First-principles data

Compound  Space group  System  observed  Functional  Calculated band gap [eV]
SrHSeBr  Cmc21  on the lattice of BaHSeBr  -  revTPSS  3.33
Mo5Sn  Cmmm, #65  -  -  AM05  0.00
GdAsO4  I41/a  -  -  HSE06  6.10
Cd6SSe4Te  Cm, #8  at p = 4.5 GPa  -  HSE06  0.00
In3BAs4  Cm  -  -  AM05  0.00
Ag2CaSi2  I4/mmm, #139  under biaxial strain of -2.4% in the (100) plane  -  HSE06  0.00
Bi5Co5V4  I-4, #82  -  -  PBEsol  0.55
6H-SiC  P63mc  started as P63mc (form 1)  band gap = 3.03 eV (6H)  HSE06  2.91
F2Xe  I4/mmm, #139  at p = 2 GPa  -  B1WC  4.17
Al7Ni5  Amm2, #38  -  -  HSE06  0.00
AgCoCuSn  Pmmm, #47  -  -  PBEsol+DMFT  0.00
Cd2GeNa2Sn  P-6m2, #187  -  -  HSE06  0.00
BiAgSeTe  R-3m  -  -  r2SCAN0  1.75
Bi2PbS4  R-3m, #166  under biaxial strain of -1% in the (0001) plane  -  AK13  1.86
O6Sb2U  P-3m1, #164  -  -  PBEsol  1.14
AuTa5  C2/m, #12  -  -  HISS  0.00
CdP2Si chalcopyrite  -  under biaxial strain of +0.75% in the (001) plane  unstrained CdP2Si (chalcopyrite, I-42d): band gap = 2.34 eV (single crystal, 300 K, optical absorption edge)  PBEsol  1.17
C9H7P3  P-1, #2  -  -  PBE0  2.28
Ba6Cr3O14  P3, #143  -  -  r2SCAN  0.00
OSe2SiSr  P2_12_12_1, #19  -  -  r2SCANh  4.48
AgCsS3  C2/c, #15  -  -  PBEsol  1.13
Bi2CaMgRb2  P-4m2, #115  -  -  LDA (VWN)  0.43
Ag3Cu2F7  I4/mmm, #139  at p = 16 GPa  -  HSE06  0.00
HfSi  Fm-3m, #225  -  -  HSE06  0.00